Simulation summary

With PBEsol, we obtain for orthorhombic SnGe (Pmma, orthorhombic) (P = 2 GPa) a mean atomic volume of 27.6 Å³/atom. With AM05, we obtain for rutile GeO2 a calculated band gap Eg of 1.83 eV. When it is measured, the band gap is 4.68 eV (rutile, 10 K, optical absorption).